DFT results

[rev-vdW-DF2] ordered WSe₁.₂₅Te₀.₇₅ [P3m1], +1% biaxial strain in the (0001) plane: volume per atom = 23 A^3/atom
[SevenNet-0 (machine-learned potential)] ordered NaTa₀.₇₅Nb₀.₂₅O₃ [Im3̄m]: volume per atom = 13 A^3/atom
[rVV10] C4H4FN3O [P21/c]: volume per atom = 9 A^3/atom; vs experiment: volume 9.46 Å³/atom (150 K, diffraction)
[GGA-PBEsol] Hg₃S₂Se [P6₃mc]: volume per atom = 27 A^3/atom
[GGA-PBEsol] NiAg2Cu4 [R3m], at 10 GPa: volume per atom = 12 A^3/atom
[r²SCAN] Cu4ZnHgSn2Se4Te4 [Amm2]: volume per atom = 27 A^3/atom
[GGA-PBEsol] Ti₃Co₃Si₂Ge [P6̄]: volume per atom = 13 A^3/atom
[mBEEF] Cs₂PbCl₅Br [I4mm]: volume per atom = 35 A^3/atom
[SevenNet-0 (machine-learned potential)] Hf₄BP₃ [Pm3̄m]: volume per atom = 17 A^3/atom
[r2SCAN+D3(BJ)] Mo₂ReSnS₈ [Pmm2], Pmm2 order with 57% unlike pairs: volume per atom = 19 A^3/atom
[PET-MAD-S 1.6 (machine-learned potential)] TiSi2-type titanium digermanide, -3% uniaxial strain along [010]: volume per atom = 16 A^3/atom; vs experiment: unstrained TiGe2 (Fddd): volume 15.97 Å³/atom (diffraction)
[r²SCAN] ordered Hg₀.₃₇₅Zn₀.₆₂₅S₀.₇₅Te₀.₂₅ [P3m1], +0.5% uniaxial strain along [0001]: volume per atom = 24 A^3/atom
[GGA-PBEsol] Gd₂CuO₄ (gadolinium cuprate) [I4/mmm], at 4 GPa: volume per atom = 12 A^3/atom; vs experiment: Gd2CuO4 (I4/mmm) at ambient pressure: volume 12.75 Å³/atom (diffraction)
[GGA-PBEsol] SnPb2Si13 [P-42m], -1.2% biaxial strain in the (001) plane: volume per atom = 22 A^3/atom
[PET-MAD-S 1.6 (machine-learned potential)] epsilon1-Cu3Ge [Pmmn]: volume per atom = 12 A^3/atom
[LDA+U] LaRu₂Si₂ [I4/mmm]: volume per atom = 17 A^3/atom